According to HSE06 hybrid DFT, Hf substituting for W in hexagonal WO3 (P6/mmm) (11.1% Hf) has a calculated gap between filled and empty levels of 0.000 eV.
According to HSE06 hybrid DFT, the point defect C_P in enargite-type copper selenophosphate (1 of 4 replaced) (remark: doubtful: a missing or small moment may come from starting with too little spin, or none) has a calculated widest gap near the Fermi level of 1.037 eV and a calculated gap between filled and empty levels of 0.000 eV. When Cu3PSe4 (Pmn21) is measured, the optical gap is 1.4 eV (at room temperature, by diffuse reflectance, on a powder).
At the r2SCAN meta-GGA level, the neutral point defect Vac_Al (site 2 of 2) in Al₄Ga₃As₇ (Imm2) (28-atom supercell) (remark: doubtful: the moment doesn't fit the electron count, so bands are partly filled on this k-mesh) shows a net spin moment of the cell of 1.147 μB and a largest spin moment on one atom of 0.238 μB.
According to HSE06 hybrid DFT, SnMgK₂Te₄ (I-42m) has a volume of 35 Å³ per atom.
At the HSE06 hybrid DFT level, the point defect S_O in FeLiC₂O₆ (R-3) (1 of 24 replaced) (remark: not the ground state; doubtful: it includes the strain energy of another functional's geometry) shows a substitution energy of 3.7 eV.
According to HSE06 hybrid DFT, a neutral Mg-on-Ru antisite in Mg3Ru3Ga2B (P-62m) (27-atom cell, from the pure elements) (remark: doubtful: it includes the strain energy of another functional's geometry) has a defect formation energy of 0.8 eV.
At the rVV10 level, the point defect In_Se in plumboselite (Pb₃SeO₅) (Cmc2₁) (1 of 4 replaced) shows a substitution energy of 0.6 eV.
At the HSE06 hybrid DFT level, silver gallium selenide (Pna2₁) shows a density of 5.525 g/cm³, a mean distance to the nearest neighbour of 2.474 Å, a lattice constant a of 7.021 Å, a lattice constant b of 8.444 Å, a lattice constant c of 6.805 Å and a mean distance from Ga to its 4 nearest neighbours of 2.426 Å. Measurements on AgGaSe2 (Pna21) find a = 6.824, b = 8.346, c = 6.669 Å (nanostructure, powder XRD, on the paper's own axes). Measurements on AgGaSe2 (chalcopyrite, I-42d) find a density of 5.84 g/cm³ (X-ray).
At the r2SCAN meta-GGA level, the point defect Cl_O (site 5 of 7) in V₂SrP₄O₁₄ (P-1) (1 of 28 replaced) shows a calculated widest gap near the Fermi level of 1.207 eV and a calculated gap between filled and empty levels of 0.000 eV.
At the r2SCAN meta-GGA level, the neutral point defect Hᵢ in GaCdInF₆ (P312) (27-atom cell, μi = μi(pure element)) shows a defect formation energy of 2.3 eV.
According to DD-RSH-CAM, the point defect Sn_P in ordered In₀.₅Al₀.₅P₀.₂₅As₀.₇₅ (P-4m2) (1 of 4 replaced) has a calculated gap between filled and empty levels of 0.000 eV.
According to HSE06 hybrid DFT, V substituting for Ta (12-fold site) in Ta3B4 (Immm) (1 in 15) has a density of states within about 0.4 eV of the Fermi level of 0.240 states/eV per atom.
According to DFT (PBEsol), a neutral Al-on-Co antisite in CoNi2AgAl4 (P4/mmm) (32-atom cell, from the pure elements) has a defect formation energy of 2.1 eV.
According to DFT-LDA, Al₃CoRu₂ (Fmmm) (remark: doubtful) has a density of states within about 0.4 eV of the Fermi level of 0.707 states/eV per atom.
At the HSE06 hybrid DFT level, the (10-10) surface of VIr3 (P63/mmc) (9.4 Å film) (remark: doubtful: it includes the strain energy of another functional's geometry) shows a surface energy of 3.3 J/m².
At the PET-OMAD-S (machine-learned potential) level, the (11-20) surface plane of ordered Hg₀.₅Zn₀.₅Se₀.₂₅Te₀.₇₅ (P3m1) (6.6-Å-thick slab) shows a surface energy of 0.2 J/m².
According to DFT (PBEsol), Cu₅RuTi₆ (P4mm) has a density of states within about 0.4 eV of the Fermi level of 0.710 states/eV per atom.
At the MGGAC level, a neutral H interstitial in TiMo3Se8 (P-6m2) (36-atom cell) shows a density of states within about 0.4 eV of the Fermi level of 0.197 states/eV per atom.
According to HSE06 hybrid DFT, the point defect In_Zn (next to 2 Pt and 1 Zn) in Zn₃PtY₂ (Pmm2) (1 of 24 replaced) has a density of states within about 0.4 eV of the Fermi level of 0.518 states/eV per atom.
At the r2SCAN meta-GGA level, the (10-10) surface plane of HfSc₂Mg (R-3m) (5.5-Å-thick slab) shows a work function of 3.5 eV.
According to HSE06 hybrid DFT, the point defect Pb_In (site 1 of 2) in ordered In₀.₇₅Al₀.₂₅P (I-42m) (1 of 12 replaced) has a calculated widest gap near the Fermi level of 1.026 eV and a calculated gap between filled and empty levels of 0.000 eV. In the lab, In0.75Al0.25P (alloy, P63mc) shows a band gap of 2.05 eV (nanostructure, 300 K, cathodoluminescence).
At the r²SCAN+D3(BJ) level, TeP₂O₆F₂ (P-3) shows an energy of formation of -2.1 eV per atom.
At the r2SCAN meta-GGA level, Sr4GaBi (C2/c) shows an energy of formation of -0.6 eV per atom.
At the DFT (PBEsol) level, Co₅Cr (Amm2) (remark: doubtful) shows a longitudinal speed of sound in a polycrystal of 6.745 km/s, a transverse speed of sound in a polycrystal of 3.803 km/s and an elastic Debye temperature of 579.3 K.